Crystal & Symmetry & System & Theory & Remark & Result & expt. \\
\hline
Lu₂BaO₄ & Fd3̄m & - & r2SCAN meta-GGA & - & enthalpy of formation -3.54 eV atom⁻¹ & - \\
MgC₂ (magnesium dicarbide) & - & (110) thin film, ~14 Å thick, outermost C replaced by Si & HSE06 hybrid DFT & - & calculated band gap 2.46 eV & - \\
TaSi7C8 & R3m & - & PET-OMAD-S (machine-learned potential) & - & VRH shear modulus G 111.8 GPa; E_VRH 284.8 GPa; c11 430.4 GPa; c12 98.93 GPa; c13 88.18 GPa; c33 473.9 GPa & - \\
B-tantalum(V) oxide & - & In on the Ta site, 1 out of 8 & PBE0 & - & calculated energy gap between occupied and unoccupied states 2.718 eV; net spin magnetisation per cell 2 μB; largest on-site spin moment 0.815 μB & - \\
PdSnS & P213 & neutral S-on-Pd antisite, 24-atom cell & HSE06 hybrid DFT & - & calculated largest eigenvalue gap in the neighborhood of the Fermi level 0.478 eV; calculated energy gap between occupied and unoccupied states 0.478 eV & - \\
GaZnIr & P6̄2m & - & PET-OMAD-S (machine-learned potential) & - & bulk modulus 166 GPa & - \\
TlAgI₂(1 0 0) surface & I4/mcm & 8.2 Å thick film & r2SCAN+SOC & - & IP 6.04 eV & - \\
GeSb₃ & R3̄m & - & PET-OMat-S (machine-learned potential) & - & VRH shear modulus G 8.09 GPa; E_VRH 22.59 GPa; c11 79.09 GPa; c12 33.75 GPa; c13 25.25 GPa; c33 34.85 GPa & - \\
La₂Ba₂Si₃Ge & Cm & - & MS-B86bl & - & calculated band gap 0.00 eV & - \\
monoclinic tantalum(IV) telluride & C2/m & Hf on the Ta site (site 1 of 2), 1 out of 9 & DFT-LDA & - & D(E) averaged from about 0.4 eV below to about 0.4 eV above EF 0.439 states/eV per atom & - \\
Al₅Ga₂Ca₂ & P4/mmm & - & GGA-PBEsol & - & D(E) averaged from about 0.4 eV below to about 0.4 eV above EF 0.332 states/eV per atom & - \\
Al₃FeBa & Pm3̄m & neutral C interstitial, calculated in a cell of 35 atoms & r2SCAN meta-GGA & - & D(E) averaged from about 0.4 eV below to about 0.4 eV above EF 0.333 states/eV per atom & - \\
24R-carborundum & - & Be on the Si site (site 4 of 8), 12.5% Be-doped & r2SCAN meta-GGA & - & length of lattice vector a 3.061 angstrom; lattice parameter c 60.83 angstrom; average distance from the dopant site to its 4 nearest neighbors 1.931 angstrom; volumetric strain based on volume per atom -0.467 % & - \\
BiSrCs & P4/nmm & In on the Sr site, 1 out of 8 & RS-DDH & doubtful & calculated largest eigenvalue gap in the neighborhood of the Fermi level 0.406 eV; net spin magnetisation per cell 1 μB & - \\
NbZrSb & Pnma & neutral Nb vacancy, 24 atoms per supercell, pure elements as reference & r2SCAN meta-GGA & - & defect formation energy 1.24 eV & - \\
Ta3Mo & Immm & neutral Mo vacancy, 36-atom cell & GGA-PBEsol & - & D(E) averaged from about 0.4 eV below to about 0.4 eV above EF 0.957 states/eV per atom & - \\
Co₈W & I4/mmm & Ir on the Co site (next to 10 Co and 2 W), 1 out of 24 & r2SCAN meta-GGA & - & length of lattice vector a 7.593 angstrom; lattice parameter c 3.582 angstrom; average distance from the dopant site to its 12 nearest neighbors 2.567 angstrom; volumetric strain based on volume per atom 1.662 % & - \\
CuUAs₂ & P4/nmm & - & HSE06 hybrid DFT & - & magnetization M 0.55 μB/atom & saturation moment per atom = 0.3175 μB (single crystal, magnetisation) \\
AuLa₂Ge & P4/mmm & Pt on the Au site, 1 out of 8 & r2SCAN-L & - & D(E) averaged from about 0.4 eV below to about 0.4 eV above EF 0.807 states/eV per atom & - \\
HfSi₂ (hafnium disilicide) & - & (0001) thin film, ≈11-Å-thick layer & GGA-PBEsol & - & D(E) averaged from about 0.2 eV below to about 0.2 eV above EF 0.389 states/eV per atom & - \\
CsCl-type CdLu(1 1 0) surface & Pm3̄m & 12.8 Å thick film & PET-MAD-S 1.6 (machine-learned potential) & - & surface formation energy 1.24 J/m^2 & - \\
Bi₂In₂Cu & C2/c & Cd on the In site, 1 out of 12 & r2SCAN meta-GGA & - & D(E) averaged from about 0.4 eV below to about 0.4 eV above EF 0.388 states/eV per atom & - \\
Bi₂PbS₄ & R3̄m & 2D form, number of layers: 2 & SCAN & - & electron affinity 5.24 eV & - \\
Ag₆Pt₇ & R3̄m & - & GGA-PBEsol & without LO-TO splitting & highest Γ-point phonon frequency 251 1/cm & - \\